[DFT-r2SCAN] Sr2Mg3In (P63/mmc): total magnetic moment per atom = 0.00 μ_B/atom
[DFT-r2SCAN] NaLi₂CaF₅ (P4/mmm): V/N = 11.5 A^3/atom
[the Wannier-Mott model (on r2SCAN's masses and permittivity)] Ga₂Se₅ (P2₁): Wannier-Mott exciton radius = 9.9 Å, Wannier-Mott exciton binding energy = 0.112 eV
[DFT-r2SCAN] Ta₂CrB₂ (P4/mbm): V/N = 11.3 A^3/atom
[DFT-r2SCAN] Y3NiGa3Si2 (P-62m): total magnetic moment per atom = 0.00 μ_B/atom
[DFT-r2SCAN] gamma-TeO₂ (P2₁2₁2₁) (remark: without LO-TO splitting): top zone-centre optical mode = 812 cm^-1 [lab value: TeO2 (alpha-TeO2 tetragonal, P41212): highest zone-centre phonon 784 cm⁻¹ (single crystal, polarized Raman)]
[DFT-r2SCAN] LiB₁₃C₂ (Imma): static dielectric constant ε_0 = 12.9
[DFT-HSE06] TaOBr₂ (C2/m): theoretical bandgap energy = 1.78 eV
[DD-RSH-CAM with spin-orbit coupling] KAlTe₂ (I4/mcm): theoretical bandgap energy = 2.69 eV
[DFT-r2SCAN] Rb₂Rh₄P₃ (I4/mmm): total magnetic moment per atom = 0.00 μ_B/atom
[r2SCAN+rVV10] NaPt₂Se₃ (R3̄m): calculated density = 8.01 g/cm³, formation energy ΔE_cp relative to the most competing phases = 11 meV per atom, crystal binding energy relative to isolated atoms = 4.21 eV atom⁻¹
[DFT-HSE06] NaLiTeO₄ (P2/m): theoretical lowest direct bandgap = 4.15 eV